Calculated properties

CrTaO4 in P2/m
functional: r2SCAN+U
E_form: -2.8 eV atom⁻¹

LiBa2Mg2Ga5N8 in Pm
functional: r2SCAN
E_form: -0.7 eV atom⁻¹

Pt₄Ge₃Sb₂Te₃ in P1
functional: r2SCAN+rVV10
E_form: -0.5 eV atom⁻¹

Tc₂Os₃C in P-3m1
functional: r2SCAN
E_form: 0.0 eV atom⁻¹

BaMgZnSb₂ in P3m1
functional: r2SCAN
E_form: -0.8 eV atom⁻¹

Sn2SbAs2 in R-3m
functional: vdW-DF3-opt2
E_form: 0.0 eV atom⁻¹

Sr₂N (distrontium nitride) in P-3m1
functional: optB86b-vdW
E_form: -0.7 eV atom⁻¹

TmTa₅B₁₂ in P6/mmm
functional: r2SCAN
E_form: -0.7 eV atom⁻¹

monoclinic tungsten(IV) oxide
functional: r2SCAN+U
E_form: -2.0 eV atom⁻¹
experiment: formation enthalpy = -589.6 kJ/mol (298 K, Kubaschewski thermochemical tables)

BaSr₂Nb₄O₈Te in P2₁/m
functional: r2SCAN
E_form: -2.7 eV atom⁻¹

PtS₂ (platinum disulphide) in Fd-3m
functional: r2SCAN+rVV10
E_form: -0.4 eV atom⁻¹
experiment: PtS2 (P-3m1): formation enthalpy = -108.8 kJ/mol

Ag₃Cu₈AuO₆ in P-1
functional: r2SCAN+U
E_form: -0.5 eV atom⁻¹

DyYbMg4Cd2 in P-4m2
functional: r2SCAN
E_form: -0.2 eV atom⁻¹

P2O5 in P321
functional: r2SCAN
E_form: -2.0 eV atom⁻¹
experiment: P4O10 (hexagonal, R3c): formation enthalpy = -2984 kJ/mol, or -2.2091 eV/atom (single crystal, 298.15 K, relative to white phosphorus)

MgRhBi in P2₁/c
functional: r2SCAN+rVV10
E_form: -0.3 eV atom⁻¹

yttrium aluminium monoclinic (Y₄Al₂O₉)
functional: r2SCAN0
E_form: -3.8 eV atom⁻¹